At the DFT-r2SCAN level, ZnHgSe2 in Pmc21 (remark: without LO-TO splitting) shows a highest zone-center phonon of 215 cm-1.
According to DFT-r2SCAN, MgPd2In in Fm-3m (on the lattice of TiPd2In) has a lowest optical phonon at the zone centre (negative if imaginary) of 111.3 cm⁻¹.
At the LAK level, AlInZr4 in P-6m2 shows a volume of 22.5 Å³/atom.
According to r2SCAN+SOC, HgMgSe2 in P-4m2 (ε_biax = +2.4% in the (001) plane) has a volume of 28.0 Å³/atom.
At the PET-MAD-S 1.6 (machine-learned potential) level, Mg2Zn2S3Te in P3m1 (remark: without LO-TO splitting) shows a highest zone-center phonon of 401 cm-1.
At the DFT-HSE06 level, WRuCN in Amm2 shows a density of states within about 0.2 eV of the Fermi level of 0.205 states/eV per atom.
According to MS-PBEl, InNi2AgSb in P3m1 (in the unit cell of CoNi2InSb) has a density of states within about 0.2 eV of the Fermi level of 0.326 states/eV per atom.
At the DFT-HSE06 level, Li3Cs2H5 in C2/m shows a theoretical smallest direct gap of 4.114 eV.
According to MACE-MPA-0+D3(BJ) (machine-learned potential), Pt2SnHfSe8 in P2/m (uniaxially strained by -2.4% along [100]) has a lowest optical phonon at the zone centre (negative if imaginary) of -56.62 cm⁻¹.
At the DFT-HSE06 level, Cu4ZrLi in F-43m shows a volume of 14.2 Å³/atom.
According to PET-OMAD-S (machine-learned potential), SnAgSr in Imm2 has a lowest optical phonon at the zone centre (negative if imaginary) of 48.29 cm⁻¹.
At the MACE-MPA-0 (machine-learned potential) level, Ti3VGa2N2 in P3m1 shows an elastic constant C44 of 91.12 GPa, a Poisson's ratio (Hill average) of 0.250, a longitudinal speed of sound in a polycrystal of 6.700 km/s, a transverse speed of sound in a polycrystal of 3.866 km/s and an elastic Debye temperature of 547.4 K.
At the DFT-PBEsol level, RbAsCl3F in P1 (-4.5% biaxial strain in the (001) plane, other dimensions held) shows a mean distance to the nearest neighbour of 2.303 Å.
According to DFT-PBEsol, BiKTe2 in R-3m has a formation energy of -0.60 eV/atom.
At the optB86b-vdW level, PtNbTi2 in Fm-3m shows a density of states within about 0.2 eV of the Fermi level of 1.010 states/eV per atom and a mean Fermi velocity of 2.867 10⁵ m/s.
At the DFT-PBEsol level, TlSb2O4Br in P4/mmm shows a bulk modulus of 78 GPa.
At the optB88-vdW level, InScSb2Se6 in R3m (remark: doubtful: the gap is so narrow that the bands may be inverted) shows an electron effective mass of 0.43 m_e.
At the DFT-HSE06 level, Cd2Zn2Se3Te in Pm (+2.25% shear strain between [001] and [010]) (remark: without LO-TO splitting) shows a highest zone-center phonon of 204 cm-1.
At the DFT-PBEsol level, EuLaPo2 in P4/mmm shows a volume of 35.0 Å³/atom.
According to DD-RSH-CAM, CuBS2 in I-42d has a theoretical band gap of 3.05 eV. Experimentally, CuBS2 (I-42d) has a band gap of 3.61 eV (powder, UV-Vis diffuse reflectance).
At the vdW-DF-cx level, Al4Ir6VTa in I4/mmm (uniaxially strained by +2.4% along [001]) shows a density of states within about 0.4 eV of the Fermi level of 0.384 states/eV per atom.
According to DFT-PBEsol, Cs2LiIrCl6 in Fm-3m has an electron effective mass of 0.76 m_e.
At the DFT-PBEsol level, WMgO4 in Cmcm (remark: doubtful) shows an electron effective mass of 1.30 m_e.
According to GFN1-xTB (tight binding), ZnCu2Cl4 in P-42m has a shear modulus (Hill average) of 8.24 GPa, a Young's modulus (Hill average) of 22.24 GPa, an elastic constant C11 of 29.53 GPa, an elastic constant C12 of 19.21 GPa and an elastic constant C13 of 22.74 GPa.